First-principles data

Compound, Symmetry, System, Method, Remark, Result, experimental value
FeZn, Pm-3m, -, PBEsol, -, magnetic moment per atom 1.03 Bohr magnetons per atom, -
ordered Hf₀.₂₅Zr₀.₇₅C, Pm3̄m, cell parameters taken from HfNb₃C₄, r2SCAN, -, average distance from each atom to its closest neighbor 2.258 Å; average distance from the Zr site to its 6 nearest neighbors 2.258 Å, -
Mo₃Ru, P4/mmm, -, r2SCAN, -, volume 15.2 Å³/atom, -
Hg3ZnS4, I-42m, -, Stillinger-Weber (force field), -, minimum optical phonon frequency ω_min at the Γ point (imaginary modes negative) 79.26 cm-1, -
AlNbO₄ (aluminum niobate), I4₁md, [001]–[100] shear strain: +2.25%, HSE06, -, average distance from each atom to its closest neighbor 1.886 Å; shortest Nb nearest-neighbour distance 1.901 Å; largest Nb–ligand distance in the first coordination shell 2.087 Å, -
Co₂SnSi₂, P3̄m1, -, PBEsol, -, volume 13.8 Å³/atom, -
ordered PbSe₀.₅Te₀.₅, R3̄m, (0001) in-plane biaxial strain of +3%, r2SCAN, -, lattice strain perpendicular to the (0001) planes -3.129 %, -
Sc₂S₃ (scandium(III) sulfide), Pnma, -, SevenNet-l3i5 (machine-learned potential), -, formation energy from the elements -1.81 eV atom⁻¹, Sc2S3 (Fddd): formation enthalpy -1171.5 kJ/mol (298 K)
ZrSn₂Se₆, R3̄, -, rVV10, -, volume 27.0 Å³/atom, -
Ag₂ZnSnS₄ (silver zinc tin sulfide), I4̄, at a pressure of 2 GPa, PET-OMAD-S (machine-learned potential), -, volume 21.6 Å³/atom, -
NbMoS₃Se, P3m1, -1.5% [112̄0] uniaxial strain, GFN1-xTB (tight binding), doubtful: it relaxed to a cell whose proportions differ from the given one's by over 8%, "near-Fermi-level density of states (DOS, window half-width ≈ 0.2 eV) 0.775 states/eV per atom; strain-induced change in total energy 1.347 meV/atom; longitudinal stress in uniaxial tension (+) or compression (−) -1.858 GPa", -
PbCdSTe, Cm, cell parameters taken from PbGeSTe, r2SCAN, -, computed electronic band gap 0.82 eV, -
V₅Pd, Cmmm, at a pressure of 4.5 GPa, HSE06, -, "near-Fermi-level density of states (DOS, window half-width ≈ 0.2 eV) 0.585 states/eV per atom", -
Pb6SSe5, C2/m, +0.5% biaxial strain in the (100) plane, r2SCAN, -, strain-induced change in total energy 0.328 meV/atom; mean in-plane stress (negative in compression) 0.367 GPa, -
SrGeAs2O8, C2/m, -, HSE06, -, me* 0.44 m₀, -
SrPbHf2O6, Imm2, +2% uniaxial strain along [001], r2SCAN, -, volume 13.9 Å³/atom, -
Nb₂Mo₄IrPt, Pm, -, LDA, doubtful: it includes the strain energy of another functional's geometry, formation energy from the elements -0.20 eV atom⁻¹, -
Li2InGaSe2Te2, C2, -, r2SCAN+rVV10, -, volume 27.5 Å³/atom, -
RaSrF2, R-3m, -, HSE06, -, Debye temperature ΘD from the average sound velocity 188.5 K, -
SrMg₂As₂, C2/m, -, r2SCAN, -, K0 53 GPa, -
Sn₉C, R3m, -, r2SCAN+rVV10+SOC, -, volume 31.0 Å³/atom, -
Mg₂SiTe₂Se₂, Fmm2, -, AM05, doubtful: it includes the strain energy of another functional's geometry, formation energy from the elements -0.65 eV atom⁻¹, -
ordered Hf₀.₈Ti₀.₂S₁.₂Se₀.₈, P3m1, -, PET-OMat-S+D3(BJ) (machine-learned potential), -, volume 22.0 Å³/atom, -
AlAsO₄ (aluminum arsenate), I4₁md, -, TASK, -, me* 0.37 m₀, -
Nb2WC2, R3m, -, PBEsol, -, "near-Fermi-level density of states (DOS, window half-width ≈ 0.2 eV) 0.509 states/eV per atom; shear modulus (VRH average) 151.8 GPa; E_VRH 388.4 GPa; stiffness matrix element C11 506.9 GPa; stiffness matrix element C12 148.3 GPa; stiffness matrix element C13 210.8 GPa", -
CuRh₃Al₄, Im3̄m, -, r2SCAN+rVV10, -, computed electronic band gap 0.00 eV, -
ZnGeN₂ (zinc germanium nitride), R3̄m, -, HSE06, -, volume 9.5 Å³/atom, ZnGeN2 (Pna21): volume 11.40 Å³/atom (diffraction)
MgHg₂S₃, Immm, -, MACE-MPA-0 (machine-learned potential), -, minimum optical phonon frequency ω_min at the Γ point (imaginary modes negative) -31.71 cm-1, -
CoPd₃, P4/mmm, (001) in-plane biaxial strain of +1%, LDA, -, magnetic moment per atom 0.71 Bohr magnetons per atom, "unstrained CoPd3 (phase not stated): saturation moment per atom 0.85 μB (extrapolated to 0 K and infinite field, magnetic induction)"
Pb3MgSe2Te2, R3m, -, r2SCAN, -, minimum optical phonon frequency ω_min at the Γ point (imaginary modes negative) 35.55 cm-1, -
Cs₄HCl₂Br, P2/m, -, r2SCAN, -, formation energy from the elements -1.70 eV atom⁻¹, -
BaAg2Si2, I4/mmm, "+2% biaxial strain in the (110) plane, other dimensions held", HSE06, without LO-TO splitting, highest phonon wavenumber at q = 0 (without LO–TO splitting) 354 cm-1, -